Simulation summary

According to PET-OMat-S+D3(BJ) (machine-learned potential), MgZn3O4 (I-42m) (+1% uniaxial strain along [100]) has an average volume per atom of 12.1 Å³ per atom.

According to DFT (LDA), hexagonal Ni3La2Ge (P-6m2) (-1% (0001) biaxial strain) has an average volume per atom of 18.7 Å³ per atom.

At the hybrid DFT (HSE06) level, trigonal B6P2AsSb3 (P3m1) (-2.4% (10-10) biaxial strain) shows an average volume per atom of 14.4 Å³ per atom.

According to MACE-MPA-0 (machine-learned potential), tetragonal ordered MgSe0.4Te0.6 (I-4m2) has an average volume per atom of 31.2 Å³ per atom.

According to r2SCAN+rVV10, LaLuNb2O8 (Cm) (-2% biaxial strain in the (001) plane) has an average volume per atom of 12.9 Å³ per atom.

At the DFT (r2SCAN) level, In2Ge2Ga2Te3Se3 (Amm2) shows an average volume per atom of 25.7 Å³ per atom.

According to optPBE-vdW, tetragonal NiZnHf (I4mm) has an average volume per atom of 15.6 Å³ per atom.

According to DFT (r2SCAN), HfTi3C4 (Pm-3m) has an average volume per atom of 10.8 Å³ per atom.

At the SevenNet-0 (machine-learned potential) level, CaY2InO (P4/mmm) shows an average volume per atom of 21.9 Å³ per atom.

According to DFT (PBEsol), Ta3Ru (Pm-3n) has an average volume per atom of 16.7 Å³ per atom.

According to DFT (r2SCAN), cubic NbTi3C (Pm-3m) has an average volume per atom of 15.0 Å³ per atom.

At the hybrid DFT (HSE06) level, Rh2ZnAl (Fm-3m) (+2% uniaxial strain along [001]) shows an average volume per atom of 13.3 Å³ per atom.

At the MACE-MPA-0 (machine-learned potential) level, orthorhombic Pd2FeCr2 (Cmcm) (remark: doubtful: it relaxed to a cell whose proportions differ from the given one's by over 8%) shows an average volume per atom of 13.5 Å³ per atom.

At the hybrid DFT (HSE06) level, orthorhombic AgCuBa2Ge6 (Amm2) shows an average volume per atom of 22.1 Å³ per atom.

According to PET-MAD-S 1.6 (machine-learned potential), Mo (Im-3m) has an average volume per atom of 15.8 Å³ per atom. As measured, it has a volume of 15.58 Å³/atom (diffraction).

According to PET-MAD-S 1.6 (machine-learned potential), orthorhombic NbScO4 (Cmc21) has an average volume per atom of 12.6 Å³ per atom.